First-principles data

Compound; Symmetry; Case; Method; Remark; Theoretical E_g^dir [eV]; experiment
KLiTa2O6; R3; -; revPBE; -; 2.673; -
cubic RbPbBr3; Pm-3m; -; GGA-PBEsol; -; 1.349; -
HgZn7Te8; Pm; -; PBE0@PBE; -; 2.358; -
YSc2N3; I4/mmm; +2.4% isotropic strain within the (001) plane; r²SCAN; -; 0.791; -
wolframite-type MgWO4; P2/c; +0.8% biaxial strain in the (100) plane; PBE0@PBE; -; 5.876; unstrained MgWO4 (wolframite, monoclinic, P2/c): band gap 4.06 eV
AlB3N4; R3m; at 3 GPa; GFN1-xTB (tight binding); -; 1.306; -
Ge4SSe3; Pm; -; GLLB-SC; -; 1.629; -
RbFeTe2; C2/c; +1.5% isotropic strain within the (100) plane; GGA-PBE; -; 0.501; -
ZnSeO4; Cmcm; -; PBE0@PBE; -; 4.778; -
Li2Bi2Se3S; Imm2; -; LAK; -; 1.001; -
W2S3Se; -; two-dimensional (2D) nanosheet, uniaxial strain of +1% in the sheet plane, transverse to the shortest primitive vector; DFT-LDA; -; 1.785; -
CdHgS2; Pmm2; -3% isotropic strain within the (100) plane; PBE0@PBE; -; 1.666; -
InSe; -; sheet, +2% biaxial strain in its plane; HSE; -; 1.855; -
GaAl2N3; Cm; under uniaxial strain of +3% in the [100] direction; GGA-PBE; -; 2.931; GaAl2N3 (alloy, P63mc): band gap 4.87 eV (film, optical transmittance and reflectance)
W2MoO9; Cmmm; -; PW91; -; 1.001; -
BaTe3; P-421m; -; HSE06@PBE; -; 1.333; -
wurtzite BP; P6_3mc; -; HSE; -; 3.633; BP (F-43m): smallest direct gap 4.25 eV (film, photo- and electroreflectance)
hexagonal BN; -; -1.5% isotropic strain within the (0001) plane; DFT-LDA; -; 3.515; BN (hexagonal (layered), P63/mmc): smallest direct gap 6.42 eV (film, 300 K, photocurrent excitation spectroscopy)
SrCaTi2O6; Fm-3m; -; LDA+U; -; 2.119; -
Hf3TiO8; Pmm2; -; r2SCAN+D3(BJ); -; 3.261; -
YGaAlN3; Cm; under uniaxial strain of +3% in the [100] direction; mBJ; -; 3.518; -
hexagonal CdS; -; under +2.25% shear between [0001] and [1-100]; HSE06@PBE; -; 2.101; unstrained CdS (greenockite, P63mc): band gap 2.4 eV
InGaAl2O6; R3; -; HSE06@PBE; -; 4.798; -
Sb2S3; -; two-dimensional (2D) nanosheet; HSE06@PBE; -; 1.387; -
SnPtS2Se2; P3m1; -; optB88-vdW; doubtful: the gap is so narrow that the bands may be crossed or inverted; 1.031; -
GeTe; -; two-dimensional (2D) nanosheet; GGA-PBEsol; -; 0.901; -
LaLuAl2O6; P4/mmm; -; rSCAN; -; 4.184; -
MgZn3O4; P3m1; uniaxial [0001] strain of -3%, laterally clamped; GGA-PBE; -; 1.408; MgZn3O4 (alloy, P63mc): band gap 3.83 eV (film, optical absorption)
MgCd3Zn2S6; P3m1; -; GLLB-SC; -; 2.778; -
InAl2P3; Pmm2; -; r²SCAN; -; 1.867; -
Bi2Br2ClI3; -; sheet; MS2; -; 3.017; -
SnZnSSe; P-6m2; -; HSEsol; -; 1.587; -